{"formula": "TiNbSiC", "sg": "P-3m1", "xc": "HSE06", "calculated electronic band gap [eV]": 0.0}
{"formula": "Ti3Au", "sg": "Cmcm, #63", "xc": "PBEsol", "formation energy [eV atom⁻¹]": -0.3}
{"formula": "SrTeF6", "sg": "C2/m, #12", "xc": "PET-MAD-S 1.6 (machine-learned potential)", "formation energy [eV atom⁻¹]": -2.9}
{"formula": "Sc3Cu2Zn", "sg": "P4/mmm, #123", "case": "uniaxial strain ε = +0.5% along [110]", "xc": "HSE06", "V/N [Å³/atom]": 18}
{"formula": "BeZnS2", "sg": "Pmc21, #26", "xc": "PBEsol", "m_h* (harmonic average over directions) [mₑ]": 0.574, "modulus of rigidity (Hill average) [GPa]": 46.23, "Young's modulus E in the Hill approximation [GPa]": 117.9, "relative energy E_rel (reference: P-4m2 structure) [meV/atom]": -6.84, "VRH Poisson's ratio": 0.275}
{"formula": "Ti4PdHg", "sg": "P4/mmm, #123", "xc": "PBEsol", "bulk modulus [GPa]": 138}
{"formula": "PbSiGe2", "sg": "Pmm2, #25", "xc": "LDA", "formation energy [eV atom⁻¹]": 0.2}
{"formula": "VCrIr3Fe3", "sg": "P-6m2, #187", "xc": "PBEsol", "remark": "doubtful", "D(E) averaged from about 0.2 eV below to about 0.2 eV above E_F [states/eV per atom]": 0.895, "modulus of rigidity (Hill average) [GPa]": 176.4, "Young's modulus E in the Hill approximation [GPa]": 434.4, "elastic stiffness constant C11 [GPa]": 539.8, "elastic stiffness constant C12 [GPa]": 174.9, "elastic stiffness constant C13 [GPa]": 125.8}
{"formula": "PtRuNi2Si2", "sg": "P4mm", "xc": "HSE06", "calculated electronic band gap [eV]": 0.0}
{"formula": "Be2Cd2Se3Te", "sg": "Pm, #6", "xc": "r2SCAN", "V/N [Å³/atom]": 24}
{"formula": "W3MoS4Te4", "sg": "P3m1", "case": "-3% biaxial strain in the (0001) plane", "xc": "r2SCAN+D3(BJ)", "unit cell dimension a [Å]": 3.238, "lattice constant c [Å]": 26.96, "crystal density [g/cm3]": 8.720, "mean nearest-neighbour distance [Å]": 2.526, "smallest first-neighbour distance of sulfur [Å]": 2.399, "distance from sulfur to the furthest atom in its first coordination sphere [Å]": 2.421}
{"formula": "xenotime-type LuPO4", "case": "under 8 GPa pressure", "xc": "r2SCAN", "V/N [Å³/atom]": 11, "experimental value": "LuPO4 (I41/amd) at ambient pressure: volume = 11.44 Å³/atom (298 K, diffraction)"}
{"formula": "MgPt6Ga", "sg": "P4/mmm, #123", "xc": "MS2", "calculated electronic band gap [eV]": 0.0}
{"formula": "SrCaSn2S4", "sg": "P2/m, #10", "xc": "r2SCAN", "V/N [Å³/atom]": 25}
{"formula": "SrCaCu2Si2", "sg": "P4mm, #99", "xc": "rev-vdW-DF2", "formation energy [eV atom⁻¹]": -0.4}
{"formula": "In2Ga3N3Sb2", "sg": "R3m", "xc": "r2SCAN", "formation energy [eV atom⁻¹]": -0.1}
{"formula": "Sr2Hg2PAs", "sg": "P-6m2, #187", "xc": "r2SCAN", "crystal density [g/cm3]": 7.123, "mean nearest-neighbour distance [Å]": 2.988, "unit cell dimension a [Å]": 4.828, "lattice constant c [Å]": 7.878, "average distance from the Hg site to its 3 nearest neighbors [Å]": 2.788}
{"formula": "Mg4Ta2O9", "sg": "P63/m, #176", "xc": "SevenNet-l3i5 (machine-learned potential)", "bulk modulus [GPa]": 120}
{"formula": "LaLuNb2O8", "sg": "Cm", "case": "-1% biaxial strain in the (001) plane", "xc": "PBEsol", "remark": "without LO-TO splitting", "highest-frequency Γ mode without LO–TO splitting [cm-1]": 848}
{"formula": "MoZnB4", "sg": "Immm", "xc": "PET-OMat-S (machine-learned potential)", "formation energy [eV atom⁻¹]": 0.0}
{"formula": "Cu6MgAl", "sg": "Fm-3m, #225", "xc": "PBEsol", "V/N [Å³/atom]": 12}
{"formula": "Cs2La2SSe3", "sg": "P3m1, #156", "xc": "LDA (VWN)", "calculated min. direct gap [eV]": 2.356}
{"formula": "SrCaAg2P2", "sg": "P-3m1", "xc": "TM", "remark": "doubtful: the gap is so narrow that the bands may be inverted", "average electron effective mass [mₑ]": 0.38}
{"formula": "D1a WNi4", "case": "uniaxial strain ε = +2.4% along [110]", "xc": "MEAM (force field)", "lowest zone-centre optic mode frequency (negative when imaginary) [cm-1]": 182.0}
{"formula": "SnGeSTe", "sg": "Pm", "case": "-1% biaxial strain in the (100) plane", "xc": "PBEsol", "strain energy E_s [meV/atom]": 1.226, "avg. in-plane stress (+ = tension) [GPa]": -0.752}
{"formula": "α-VIr", "sg": "Cmmm", "xc": "LDA", "lowest zone-centre optic mode frequency (negative when imaginary) [cm-1]": 124.6}
{"formula": "Pb6CdSe7", "sg": "I4/mmm, #139", "case": "(110) in-plane biaxial strain of +1%, no out-of-plane cell relaxation", "xc": "r2SCAN", "strain energy E_s [meV/atom]": 2.201, "avg. in-plane stress (+ = tension) [GPa]": 1.176}
{"formula": "SrLiBi", "sg": "I41md", "xc": "r2SCAN", "lowest zone-centre optic mode frequency (negative when imaginary) [cm-1]": 49.44}
{"formula": "GaScIn2N4", "sg": "Cm", "case": "+2% biaxial strain in the (100) plane", "xc": "HSE06", "V/N [Å³/atom]": 12}
{"formula": "4H-SiC", "case": "under biaxial strain of +1% in the (10-10) plane", "xc": "PBEsol", "strain energy E_s [meV/atom]": 3.031, "avg. in-plane stress (+ = tension) [GPa]": 5.313}
{"formula": "wurtzite CdS", "sg": "P63mc, #186", "case": "uniaxial strain ε = +1.5% along [1-100]", "xc": "PBEsol", "calculated electronic band gap [eV]": 1.0, "experimental value": "unstrained CdS (P63mc): band gap = 2.4 eV (295 K)"}
{"formula": "TeSe3O", "sg": "P1", "case": "-1% biaxial strain in the (010) plane", "xc": "HSE06", "unit cell dimension a [Å]": 4.454, "b lattice parameter [Å]": 6.531, "lattice constant c [Å]": 10.35, "crystal density [g/cm3]": 4.349, "mean nearest-neighbour distance [Å]": 2.163, "smallest first-neighbour distance of tellurium [Å]": 1.828}